formula, space group, case, method, remark, result, observed
tetrairon nitride, Pm-3m, -, PET-OMat-S (machine-learned potential), -, enthalpy of formation -0.1 eV/atom, "formation enthalpy = -2.5 kcal/mol, or -0.0217 eV/atom (298 K)"
lanthanum tantalate, Cmc21, under biaxial strain of +2.4% in the (001) plane, GGA-PBEsol, -, cell length a 4.039 Å; unit cell dimension b 15.02 Å; lattice parameter c 5.485 Å; mass per unit volume 7.665 g/cm3; average nearest-neighbor distance 2.034 Å; shortest Ta–X distance (X in the first shell) 1.925 Å, "LaTaO4 (Cmc21): a = 3.946, b = 14.706, c = 5.664 Å (diffraction, on the paper's own axes)"
B4La2Pt3Ru3, P6/mmm, "(10-10) biaxial strain, ε∥ = -3%, ε⊥ = 0", optB88-vdW, -, N(E) within ~0.4 eV of EF 0.420 states/eV per atom, -
AlAsIn7N7, Pm, -, GGA-PBEsol, -, N(E) within ~0.4 eV of EF 0.061 states/eV per atom, -
ordered Sb2S1.5Se0.5Te, -, "2D slab, +2% uniaxial strain along the shortest lattice vector", GGA-PBEsol, -, cell length a 4.095 Å; unit cell dimension b 6.903 Å; average nearest-neighbor distance 2.765 Å; vertical distance between the top and bottom atoms 6.895 Å; shortest Se–X distance (X in the first shell) 2.771 Å; longest Se bond length in the first coordination shell 2.812 Å, -
PtS2Se2Sn, P3m1, -, rev-vdW-DF2, -, cell length a 3.710 Å; lattice parameter c 11.35 Å; mass per unit volume 6.574 g/cm3; average nearest-neighbor distance 2.551 Å, -
ordered In0.5Ga0.5As, P3m1, -, r²SCAN, -, "second-order elastic constant C44 29.03 GPa; Poisson's ratio (Hill) 0.262; empirically predicted hardness HV 5.236 GPa; longitudinal wave speed cL in a polycrystal 4.456 km/s; speed of sound (shear waves, polycrystal) 2.529 km/s; Debye temperature from elastic wave velocities 284.0 K", -
TaNb3Bi4, Pmm2, -, PET-OMAD-S (machine-learned potential), without LO-TO splitting, highest phonon wavenumber at q = 0 (without LO–TO splitting) 213 1/cm, -
Mn3Cr3O8, R-3m, -, GGA-PBE, not the ground state, N(E) within ~0.4 eV of EF 0.213 states/eV per atom; degree of spin polarisation around EF 74.27 %; largest local spin magnetic moment μ_spin 3.869 μB, -
Hf2YZr, P-6m2, 1 GPa, GGA-PBEsol, -, N(E) within ~0.2 eV of EF 0.907 states/eV per atom; mean carrier speed at the Fermi energy 2.687 10⁵ m/s, -
Co2RhW, P4/mmm, -, GGA-PBE, -, lowest optical phonon frequency at Γ (imaginary shown as negative) 104.0 1/cm, -
GeSiTi, C2/c, [100] axis strained uniaxially by +1.5%, GGA-PBE, -, atomic volume 15 Å3/atom, -
ordered InGa0.5Al0.5Se3, R3, "uniaxial [0001] strain of +2.25%, laterally clamped", GGA-PBEsol, -, average nearest-neighbor distance 2.590 Å; shortest Ga–X distance (X in the first shell) 2.576 Å; longest Ga bond length in the first coordination shell 2.637 Å, -
Ag3Pt, Pm-3m, under biaxial strain of +0.75% in the (001) plane, GGA-PBE, -, N(E) within ~0.2 eV of EF 0.285 states/eV per atom; mean carrier speed at the Fermi energy 8.512 10⁵ m/s, -
Co3SSeSn2, R3m, -, GGA-PBEsol, -, total magnetic moment per atom 0.1 μ_B/atom, -
tantalum carbide, P63/mmc, -, GGA-PBE, -, mass per unit volume 13.55 g/cm3; average nearest-neighbor distance 2.282 Å; cell length a 3.134 Å; lattice parameter c 5.559 Å; average distance from the C site to its 6 nearest neighbors 2.282 Å, "TaC (cubic, Fm-3m): density = 14.5 g/cm³ (293 K)"
NbO6Sn2Ti, P4/mmm, -, rSCAN, -, calculated bandgap energy 0.0 eV, -
alpha-quartz silica, -, under biaxial strain of +2% in the (0001) plane, WC, -, calculated bandgap energy 5.6 eV, "unstrained SiO2 (α-quartz, P3121): band gap = 8.9 eV"
GeSc4Te7, P-3m1, -, LAK, -, electron band mass 0.66 mₑ, -
ordered SnZr0.5Ti0.5O3, P4mm, 8 GPa, GGA-PBE, -, calculated bandgap energy 1.6 eV, -
AlAuSe2, P3m1, -, MACE-MPA-0 (machine-learned potential), -, lowest optical phonon frequency at Γ (imaginary shown as negative) 21.36 1/cm, -
LaFe2AsN, Cmcm, -, MS2, -, N(E) within ~0.2 eV of EF 0.588 states/eV per atom, -
tungsten trioxide, P4/nmm, -, SevenNet-0 (machine-learned potential), -, ΔE relative to P-421m 0.04 meV per atom, -
fcc cobalt, -, -, GGA-PBEsol, -, total magnetic moment per atom 1.7 μ_B/atom, "saturation moment per atom = 1.7 μB (fcc, approximate value)"